First-principles data

formula & space group & case & theory & calculated electronic band gap [eV] & observed \\
\hline
tetragonal La2Sb3Te & P-4m2 & - & r²SCAN+rVV10 & 0.0 & - \\
CaAcI5 & P2/m & - & HSE06 hybrid DFT & 3.1 & - \\
monoclinic Bi5VO16As2 & P2 & - & HSE06 hybrid DFT & 2.4 & - \\
orthorhombic Bi2La & Cmcm & spin-paired calculation & r2SCAN meta-GGA & 0.0 & - \\
delafossite AgScO2 & R-3m & - & HSE06 hybrid DFT & 3.5 & optical gap 3.8 eV (powder, diffuse reflectance) \\
tetragonal lithium scandium tetrafluoride (LiScF4) & I41/a & - & GW (G₀W₀@r²SCAN) & 11.2 & - \\
tetragonal Tl2Na2OBr2 & I4/mmm & - & an optimally tuned hybrid with spin-orbit coupling & 3.5 & - \\
TlCdBr3 & Pnma & - & HSE06 hybrid DFT & 3.6 & - \\